Simulation summary

Sn4ZnPt5Pd4Sc5 [#82]
functional: DFT-r2SCAN
total magnetic moment per atom: 0.0 μB per atom

AlNb2ScB4 (10-14) [#194]
functional: DFT-r2SCAN
workfunction: 4.0 eV

Hg4Ag2Hf6N3 [#12]
functional: DFT-r2SCAN
atomic volume: 17 A^3/atom

rock-salt YN
functional: DFT-r2SCAN
bulk elastic modulus: 170 GPa

InBe2CuSe4 [#82]
functional: DFT-HSE06
theoretical minimum vertical gap between the valence and conduction bands: 2.11 eV
mass per unit volume: 5.18 g/cm^3
signed distance to the hull of all other phases (positive above): 23 meV per atom

Bi3Pd12Mn [#123]
functional: DFT-r2SCAN
bulk elastic modulus: 146 GPa

YSrS2 [#129]
functional: r2SCAN+rVV10
bulk elastic modulus: 74 GPa

Ca2SrB12O21 [#31]
functional: DD-r2SCANH with spin-orbit coupling
theoretical electronic band gap: 10.7 eV

Hg2Pd [#123]
functional: DFT-r2SCAN
atomic volume: 22 A^3/atom

Sn2CuAs3 (001) [#9]
functional: r2SCAN+rVV10
surface formation energy: 0.8 J/m^2

Re2W5C7 [#187], neutral carbon monovacancy
functional: DFT-r2SCAN
change in net spin moment caused by a single vacancy: 0.00 μ_B

Zr2MgN3 [#164]
functional: DFT-r2SCAN
mass per unit volume: 5.91 g/cm^3
cohesive energy Ec: 6.28 eV/atom
density of states at the Fermi level: 0.181 per eV per atom

CdInPSe [R3m]
functional: DD-r2SCANH with spin-orbit coupling
theoretical electronic band gap: 1.5 eV

MoWSe4 [#187]
functional: DFT-HSE06
theoretical minimum vertical gap between the valence and conduction bands: 1.68 eV
experimental value: MoWSe4 (alloy, P63/mmc): smallest direct gap 1.56 eV (optical absorption at room temperature)

Cu4Ni15Fe [#11]
functional: DFT-r2SCAN
atomic volume: 11 A^3/atom

LiPtRhO4 [P4122]
functional: DFT-r2SCAN
total magnetic moment per atom: 0.0 μB per atom